DFT results

When TiSn3S3Se5 (P3m1, No. 156) is calculated with r²SCAN, the calculated band gap is 0.45 eV. We ran optB88-vdW on As4PI (P4mm, No. 99) and found that its calculated band gap is 0.00 eV. We ran GGA-PBE on LiScF4 (R-3m, No. 166) and found that its calculated band gap is 6.01 eV. We ran GGA-PBE on a sheet of Mo2SSe3 and found that its calculated band gap is 1.48 eV. We ran GLLB-SC on Cs2AgSbCl6 double perovskite and found that its calculated band gap is 2.28 eV. When MnFe2Co (P2/m, No. 10) (+1% equibiaxial strain in (001)) is calculated with GGA-PBE, the calculated band gap is 0.00 eV. We ran HSE on InSb (Cmcm, No. 63) and found that its calculated band gap is 0.00 eV. In the lab, InSb (cubic, F-43m) shows a band gap of 0.18 eV (300 K). When cubic BAs (F-43m) is calculated with PBE0@PBE, the calculated band gap is 2.45 eV. Experimentally, it has a band gap of 1.81 eV (cubic). When ScInN2 (P4/mmm) (+3% uniaxial strain along [001], other dimensions held) is calculated with HSE03, the calculated band gap is 1.23 eV. We ran GGA-PBE on a sheet of Zr2Sn2TeS3Se4 and found that its calculated band gap is 0.19 eV. We ran GLLB-SC on Ge4SSe3 (Pm) (+1% biaxial strain in the (001) plane) and found that its calculated band gap is 1.71 eV. Experiment gives GeS0.25Se0.75 (alloy, Pnma) a band gap of 1.27 eV (nanostructure, diffuse reflectance). We ran GGA-PBEsol on Sc2Al3In3O12 (R3) and found that its calculated band gap is 3.07 eV. When ferruccite (NaBF4) (Cmcm) (+2% biaxial strain in the (001) plane) is calculated with GGA-PBE, the calculated band gap is 7.71 eV. When Hf3ZrS3Se5 (P3m1, No. 156) ((0001) biaxial strain, ε_∥ = +3.6%, ε_⊥ = 0) is calculated with GGA-PBE, the calculated band gap is 0.62 eV. When Mg6As3Bi (R-3m, No. 166) ((0001) biaxial strain, ε_∥ = +1.5%, ε_⊥ = 0) is calculated with GGA-PBE, the calculated band gap is 0.00 eV. We ran GGA-PBE on ZrTaCSi (R3m) and found that its calculated band gap is 0.00 eV. When W4S5Se3 (Pm, No. 6) (+0.5% equibiaxial strain in (001)) is calculated with HSE06@PBE, the calculated band gap is 1.26 eV. We ran HSE06@PBE on InGaN2 (P-4m2, No. 115) (-0.5% equibiaxial strain in (001)) and found that its calculated band gap is 1.36 eV. Experiment gives In0.5Ga0.5N (alloy, wurtzite, P63mc) a band gap of 1.75 eV (film, 295 K, optical absorption). When Mg3Se2S (Cmc21, No. 36) (+1.5% equibiaxial strain in (010)) is calculated with HSE06@PBE, the calculated band gap is 3.76 eV. We ran HSEsol on HfSnO4 (P-3m1, No. 164) and found that its calculated band gap is 3.71 eV. We ran r²SCAN on KSn2Br5 (I4/mcm, No. 140) and found that its calculated band gap is 2.60 eV. When AlB2-type CaSi2 is calculated with LAK, the calculated band gap is 0.00 eV. When CaSi2 (6-layer polytype, R-3m) is measured, the band gap is 0 eV (metallic, no gap). We ran HSE06@PBE on InAlPAs (R3m, No. 160) and found that its calculated band gap is 1.58 eV. When Sc2Ni2N3Br3 (P-6m2, No. 187) (lattice fixed to that of Sc2Ni2N3Cl3) is calculated with DFT-LDA, the calculated band gap is 0.00 eV. When 2H-SiC is calculated with GW (G0W0 from PBE), the calculated band gap is 3.13 eV. In the lab, it shows a band gap of 3.2 eV (2H). When a sheet of MoReSe4 (+0.8% uniaxial strain in its plane, at right angles to a shortest lattice vector) is calculated with GGA-PBE, the calculated band gap is 0.00 eV. We ran HSE on MgCd2Hg3Se6 (P3m1, No. 156) and found that its calculated band gap is 0.67 eV. We ran MS2 on 1T-PtS2 and found that its calculated band gap is 0.41 eV. In the lab, PtS2 (P-3m1) shows a band gap of 0.7 eV (powder, quoted from Hulliger). We ran PBE+D3(BJ) on CuInCl4 (P2/m, No. 10) (pressure: 2 GPa) and found that its calculated band gap is 0.60 eV. We ran optB86b-vdW on SnMoS2Se2 (P3m1, No. 156) and found that its calculated band gap is 0.00 eV. When β-CuAlO2 is calculated with PW91, the calculated band gap is 0.66 eV. We ran GGA-PBE on SnSiGe2 (I-42d, No. 122) (-3% equibiaxial strain in (001)) and found that its calculated band gap is 0.44 eV.